{"compound": "NbP", "space_group": "Pnma, no. 62", "system": "+2.4% biaxial strain parallel to (100)", "method": "DFT (PBEsol)", "a-axis length [Å]": 5.838, "b lattice parameter [Å]": 3.375, "cell length c [Å]": 6.603, "ρ_calc [g/cm^3]": 6.324, "mean distance to the closest neighbouring atom [Å]": 2.492, "shortest bond length from Nb to its first coordination sphere [Å]": 2.492, "measured": "unstrained NbP (tetragonal, I41md): density 6.5 g/cm³ (298 K)"}
{"compound": "AuBr", "space_group": "P42/ncm, no. 138", "system": "+0.8% biaxial strain parallel to (001)", "method": "rev-vdW-DF2", "total energy per atom referenced to zero strain [meV per atom]": 0.400, "average in-plane stress (tensile positive) [GPa]": 0.281}
{"compound": "TiSn3S4Se4", "space_group": "C2/m", "system": "+2.4% uniaxial strain along [001]", "method": "r2SCAN+rVV10", "computed smallest direct gap [eV]": 0.483}
{"compound": "ScAl3O6", "space_group": "P-3m1, no. 164", "system": "under an applied pressure of 8 GPa", "method": "DFT (PBE)", "mh* (harmonic average over directions) [m₀]": 0.824}
{"compound": "cuprite Cu2O", "system": "uniaxial [001] strain of -1.5%", "method": "DFT (PBE)", "remark": "without LO-TO splitting", "top zone-centre optical mode [cm-1]": 622, "measured": "unstrained Cu2O (Pn-3m): highest zone-centre phonon 79 meV (Γ4- (Γ15-) mode)"}
{"compound": "ordered MoS0.25Se1.75", "space_group": "Cm, no. 8", "system": "under an applied pressure of 4 GPa", "method": "PBE+D3(BJ)", "a-axis length [Å]": 25.05, "b lattice parameter [Å]": 3.220, "cell length c [Å]": 5.575, "ρ_calc [g/cm^3]": 7.337, "mean distance to the closest neighbouring atom [Å]": 2.480, "shortest bond length from S to its first coordination sphere [Å]": 2.390}
{"compound": "Ta3Ge4Si2", "space_group": "C2", "method": "PET-OMat-S (machine-learned potential)", "V/N [Å3/atom]": 15.9}
{"compound": "PbCdS2", "space_group": "P3m1, no. 156", "system": "under an applied pressure of 4.5 GPa", "method": "PBE0", "computed smallest direct gap [eV]": 3.084}
{"compound": "cubic K2SiF6", "space_group": "Fm-3m, no. 225", "system": "+3% biaxial strain parallel to (001), zero out-of-plane strain", "method": "DFT-LDA", "total energy per atom referenced to zero strain [meV per atom]": 6.369, "average in-plane stress (tensile positive) [GPa]": 2.557}
{"compound": "Cs2MnSnTe4", "space_group": "Fddd", "system": "+2.4% uniaxial strain along [010]", "method": "MACE-MPA-0 (machine-learned potential)", "total energy per atom referenced to zero strain [meV per atom]": 0.656, "axial stress under uniaxial loading (tensile positive) [GPa]": 0.203}
{"compound": "FeCoNiPt", "space_group": "P4/mmm, no. 123", "method": "EAM (force field)", "remark": "without LO-TO splitting", "top zone-centre optical mode [cm-1]": 296}
{"compound": "Sc3Fe4IrC2", "space_group": "P4/mbm, no. 127", "method": "DFT (PBE)", "net magnetic moment μ [μ_B/atom]": 0.12}
{"compound": "ScPb2TaO6", "space_group": "Amm2, no. 38", "method": "MACE-MPA-0 (machine-learned potential)", "bulk modulus B [GPa]": 104}
{"compound": "ordered Cd0.25Zn0.75Se0.75Te0.25", "space_group": "Pmm2, no. 25", "system": "+5.4% shear, axes [010] and [100]", "method": "DFT (PBE)", "me* [m₀]": 0.07}
{"compound": "ordered In0.75Ga0.25P", "space_group": "Cmmm, no. 65", "method": "PET-MAD-S 1.6 (machine-learned potential)", "heat of formation [eV per atom]": -0.07}
{"compound": "ordered Mo0.75W0.25S2", "space_group": "Imm2, no. 44", "system": "+0.5% biaxial strain parallel to (010)", "method": "PBE+D3(BJ)", "mh* (harmonic average over directions) [m₀]": 0.676, "total energy per atom referenced to zero strain [meV per atom]": 0.658, "average in-plane stress (tensile positive) [GPa]": 1.414}
{"compound": "α-quartz GeO2", "method": "HSEsol", "computed Eg [eV]": 5.43, "measured": "band gap 6.6 eV (hexagonal, quartz type)"}
{"compound": "ordered Zr0.5Ti0.5O2", "space_group": "P-4m2, no. 115", "system": "under an applied pressure of 2.5 GPa", "method": "rSCAN", "V/N [Å3/atom]": 10.4}
{"compound": "Zn3S2Te", "space_group": "P3m1", "method": "Stillinger-Weber (force field)", "C44 [GPa]": 27.14, "νH": 0.344, "speed of sound (longitudinal, polycrystalline) [km/s]": 5.743, "polycrystalline transverse sound velocity [km/s]": 2.804, "θD from elastic constants [K]": 330.3}
{"compound": "Na2PdC2", "space_group": "P-3m1, no. 164", "system": "under an applied pressure of 5 GPa", "method": "r2SCAN meta-GGA", "a-axis length [Å]": 4.213, "cell length c [Å]": 5.210, "ρ_calc [g/cm^3]": 3.659, "mean distance to the closest neighbouring atom [Å]": 1.890, "shortest bond length from Na to its first coordination sphere [Å]": 2.481, "longest Na bond length in the first coordination shell [Å]": 2.481, "measured": "Na2PdC2 (P-3m1) at ambient pressure: a = 4.464 Å (powder diffraction)"}
{"compound": "In2GaSb3", "space_group": "Imm2, no. 44", "system": "uniaxial [010] strain of -0.8%", "method": "DFT (PBE)", "total energy per atom referenced to zero strain [meV per atom]": 0.392, "axial stress under uniaxial loading (tensile positive) [GPa]": -0.451}
{"compound": "ZrGeSiO6", "space_group": "P2, no. 3", "system": "under an applied pressure of 5 GPa", "method": "HSE06@PBE", "computed smallest direct gap [eV]": 6.519}
{"compound": "Hf2Ir3Pt3B2", "space_group": "P4mm, no. 99", "method": "r2SCAN meta-GGA", "average DOS within approximately ±0.2 eV of the Fermi level [states/eV per atom]": 0.357}
{"compound": "Ga2PAs", "space_group": "P3m1", "system": "on the lattice of In2PAs", "method": "GFN1-xTB (tight binding)", "lowest zone-center optical phonon frequency (negative if imaginary) [cm-1]": 66.10}
{"compound": "Nb2Cu", "space_group": "P4/mmm, no. 123", "system": "at the lattice parameters of Ga2Cu", "method": "PET-OMat-S (machine-learned potential)", "G_VRH [GPa]": 37.29, "aggregate Young's modulus Y (VRH) [GPa]": 105.4, "C11 [GPa]": 262.4, "C12 [GPa]": 153.5, "C13 [GPa]": 186.9, "C33 [GPa]": 229.1}
{"compound": "HfTi2VS8", "space_group": "Pmmm, no. 47", "method": "DFT (PBE)", "heat of formation [eV per atom]": -1.10}
{"compound": "Ru2PtNi", "space_group": "P3m1, no. 156", "system": "-1.5% biaxial strain parallel to (0001)", "method": "r2SCAN meta-GGA", "a-axis length [Å]": 2.668, "cell length c [Å]": 8.542, "ρ_calc [g/cm^3]": 14.38, "mean distance to the closest neighbouring atom [Å]": 2.570, "shortest bond length from Pt to its first coordination sphere [Å]": 2.648, "longest Pt bond length in the first coordination shell [Å]": 2.784}
{"compound": "ordered Bi2Te1.5S0.5Se", "space_group": "Pm, no. 6", "system": "uniaxial [001] strain of -3%", "method": "PET-MAD-S 1.6+D3(BJ) (machine-learned potential)", "total energy per atom referenced to zero strain [meV per atom]": 2.294, "axial stress under uniaxial loading (tensile positive) [GPa]": -0.799}
{"compound": "WC-type NbN", "method": "DFT (PBEsol)", "V/N [Å3/atom]": 10.7, "measured": "volume 10.44 Å³/atom (diffraction)"}
{"compound": "MgSc2GeO6", "space_group": "P21/c", "system": "at 5 GPa", "method": "r2SCAN meta-GGA", "remark": "without LO-TO splitting", "top zone-centre optical mode [cm-1]": 732}
{"compound": "kesterite Cu2ZnSnS4", "system": "uniaxial [001] strain of +1%", "method": "PET-OMat-S (machine-learned potential)", "V/N [Å3/atom]": 20.4, "measured": "unstrained Cu2ZnSnS4 (I-4): volume 20.02 Å³/atom (293 K, diffraction)"}
{"compound": "Bi3AsSeSTe4", "system": "sheet, on the lattice of Bi3SbSeSTe4", "method": "DFT-LDA", "remark": "doubtful", "electron affinity [eV]": 4.84}